{"compound": "B20 RuGe", "method": "hybrid DFT (HSE06)", "volume [Å³ per atom]": 14.1}
{"compound": "hexagonal Ba2Al", "space_group": "No. 189", "method": "MACE-MPA-0 (machine-learned potential)", "volume [Å³ per atom]": 43.1}
{"compound": "monoclinic SrCaSCl2", "space_group": "No. 10", "method": "r2SCAN+D3(BJ)", "volume [Å³ per atom]": 27.5}
{"compound": "hexagonal NbBC", "space_group": "No. 187", "method": "PET-OMAD-S (machine-learned potential)", "volume [Å³ per atom]": 9.1}
{"compound": "orthorhombic BaMgSi", "space_group": "No. 62", "expt.": "BaMgSi (P4/nmm): volume = 27.88 Å³/atom (diffraction)", "method": "DFT (r2SCAN)", "volume [Å³ per atom]": 27.8}
{"compound": "RuCoCu2Al5", "space_group": "Imm2", "method": "PET-OMat-S (machine-learned potential)", "volume [Å³ per atom]": 15.9}
{"compound": "In3Ga4Ge2", "space_group": "P-62m", "method": "DFT (PBEsol)", "volume [Å³ per atom]": 20.8}
{"compound": "monoclinic ordered Cd0.8Hg0.2S0.4Se0.6", "space_group": "No. 8", "method": "PET-MAD-S 1.6 (machine-learned potential)", "volume [Å³ per atom]": 27.6}
{"compound": "hexagonal Ca5Mg", "space_group": "No. 187", "method": "PET-OMAD-S (machine-learned potential)", "volume [Å³ per atom]": 37.7}
{"compound": "monoclinic ordered Pb4CdSe0.5S2.5Te2", "space_group": "No. 8", "method": "hybrid DFT (HSE06)", "volume [Å³ per atom]": 28.8}
{"compound": "2H-AuAlO2", "method": "DFT (r2SCAN)", "volume [Å³ per atom]": 11.1}
{"compound": "monoclinic Ca2LaYGa4SiGe3", "space_group": "No. 8", "method": "hybrid DFT (HSE06)", "volume [Å³ per atom]": 22.6}
{"compound": "tetragonal Hf2Ni2GaBi", "space_group": "No. 122", "method": "r2SCAN+rVV10", "volume [Å³ per atom]": 18.1}
{"compound": "triclinic ordered In0.25Ga1.25Al0.5NP", "space_group": "No. 1", "method": "DFT (r2SCAN)", "volume [Å³ per atom]": 15.8}
{"compound": "monoclinic ordered Cd0.5Hg0.5Se0.25Te0.25S0.5", "space_group": "No. 8", "method": "SevenNet-0+D3(BJ) (machine-learned potential)", "volume [Å³ per atom]": 28.6}
{"compound": "cubic Hf3Co", "space_group": "No. 223", "method": "BEEF-vdW", "volume [Å³ per atom]": 18.9}